Calculated properties

Task: estimate the rev-vdW-DF2 result for cubic BAs in F-43m.
Answer: shear modulus (Hill average) 124.1 GPa, Young's modulus (Hill average) 282.5 GPa, elastic constant C11 263.2 GPa, elastic constant C12 63.51 GPa and elastic constant C44 143.6 GPa
Experimentally, BAs (F-43m) has a shear modulus of 128 GPa (zinc blende, single crystal, from measured elastic constants), a Young's modulus of 388 GPa (cubic, single crystal), a C11 of 285 GPa (zinc blende, single crystal, surface acoustic waves and picosecond ultrasonics), a C12 of 76 GPa (single crystal, 295 K, picosecond interferometry) and a C44 of 173 GPa (single crystal, 295 K, picosecond interferometry).